{"compound": "trigonal ScInGaN₃", "space_group": "P3m1", "method": "SCAN0", "calculated minimum direct band gap [eV]": 3.852}
{"compound": "orthorhombic Ga₂AlB₂N₅", "space_group": "Imm2", "method": "HISS", "calculated minimum direct band gap [eV]": 4.962}
{"compound": "pyrophyllite dehydroxylate (Al₂Si₄O₁₁)", "system": "ε_[010] = +0.75%, uniaxial", "method": "HSE06+D3(BJ)", "calculated minimum direct band gap [eV]": 6.174, "energy difference ΔE with respect to the unstrained lattice [meV/atom]": 0.374, "tension-positive uniaxial stress [GPa]": 1.254}
{"compound": "stannite Cu2HgGeTe4", "space_group": "I-42m", "system": "on the lattice of Cu2HgSiTe4", "method": "r2SCAN0", "calculated minimum direct band gap [eV]": 1.161}
{"compound": "SrO2", "space_group": "Immm", "method": "optB88-vdW", "calculated minimum direct band gap [eV]": 2.023}
{"compound": "orthorhombic AgCd₂InSe₂S₂", "space_group": "Fmm2", "system": "at the lattice parameters of NaCd₂InSe₂S₂", "method": "r2SCAN+D3(BJ)", "calculated minimum direct band gap [eV]": 0.798}
{"compound": "LT-TiPtGe", "system": "ε_[111] = +2%, uniaxial", "method": "LDA", "calculated minimum direct band gap [eV]": 1.719}
{"compound": "orthorhombic Cs₂PdClBr₃", "space_group": "Amm2", "method": "GW (G₀W₀@r2SCAN)", "calculated minimum direct band gap [eV]": 4.028}
{"compound": "cubic antiperovskite Ca₃GeO", "method": "B3PW91", "calculated minimum direct band gap [eV]": 0.864, "experiment": "Ca3GeO (Imma): optical gap = 0.8 eV (from a Tauc plot for a direct gap, at room temperature, by diffuse reflectance, on a pressed powder)"}
{"compound": "Ba3Sr4O7", "space_group": "Immm", "system": "-1.2% uniaxial strain along [001]", "method": "PBEsol0+SOC", "calculated minimum direct band gap [eV]": 4.424}
{"compound": "orthorhombic Ge₂N₂O", "space_group": "Cmc2₁", "system": "uniaxial strain ∥ [010]: +3%, transverse dimensions constant", "method": "revPBE0", "calculated minimum direct band gap [eV]": 5.145}
{"compound": "monoclinic Sr₂Ca₄TeSe₅", "space_group": "C2", "system": "sheared by +2.25% between the [100] and [010] axes", "method": "evGW0@r2SCAN", "calculated minimum direct band gap [eV]": 4.320}
{"compound": "tetragonal AlB₂N₂P", "space_group": "I4̄m2", "system": "at a pressure of 10 GPa", "method": "GGA-PBEsol", "calculated minimum direct band gap [eV]": 0.946}
{"compound": "PbVAsO6", "space_group": "P312", "method": "HSE", "calculated minimum direct band gap [eV]": 1.617, "direction-averaged hole mass mh (harmonic mean) [mₑ]": 0.599, "GH [GPa]": 46.91, "aggregate Young's modulus Y (VRH) [GPa]": 124.3, "second-order elastic constant C11 [GPa]": 256.9, "second-order elastic constant C12 [GPa]": 138.6}
{"compound": "orthorhombic silicon disulfide", "system": "ε_[100] = -1%, uniaxial", "method": "DD-RSH-CAM", "calculated minimum direct band gap [eV]": 5.559}
{"compound": "tetragonal aluminum monoxycarbide (Al₂CO)", "space_group": "P4̄m2", "system": "(001) biaxial strain, ε = -1%", "method": "HSE", "calculated minimum direct band gap [eV]": 2.211}